First-principles data

r²SCAN run on Ge4Ni3Pd (#6) finished: calculated E_g = 0.00 eV
r2SCAN0 run on AlInN4Sc2 (#47), ε_biax = -1.5% in the (001) plane finished: calculated E_g = 2.98 eV
GGA-PBEsol run on AgBi3 (Pm-3m) finished: calculated E_g = 0.00 eV
HSE run on 6H-SiC (P63mc) finished: calculated E_g = 2.95 eV [experiment: band gap = 3.03 eV (6H, 300 K)]
HSE03 run on AlAsClCu (#160) finished: calculated E_g = 2.08 eV
HSE06@PBE run on Ge8SSe7 (#6), ε_biax = +2.4% in the (001) plane finished: calculated E_g = 1.53 eV
LDA run on CN3Ti4 (#47), ε_biax = -2% in the (010) plane finished: calculated E_g = 0.00 eV
HSEsol run on GeRu4Si3 (#146) (remark: doubtful: the step to a band edge, which was taken from another method's bands, may not hold here) finished: calculated E_g = 0.58 eV
HSE run on GeO2Sn (#129) finished: calculated E_g = 1.25 eV
GW (G0W0 from PBE) run on MgZnO2 (Pmn21) finished: calculated E_g = 3.44 eV [experiment: MgZnO2 (alloy, P63mc): band gap = 4.5 eV (film)]
GGA-PBEsol run on AlInSb2 (#8), +2% strain applied along the [010] axis finished: calculated E_g = 0.00 eV
LDA run on O8RuTiV2 (#44), same cell size and shape as HfTiV2O8 finished: calculated E_g = 0.00 eV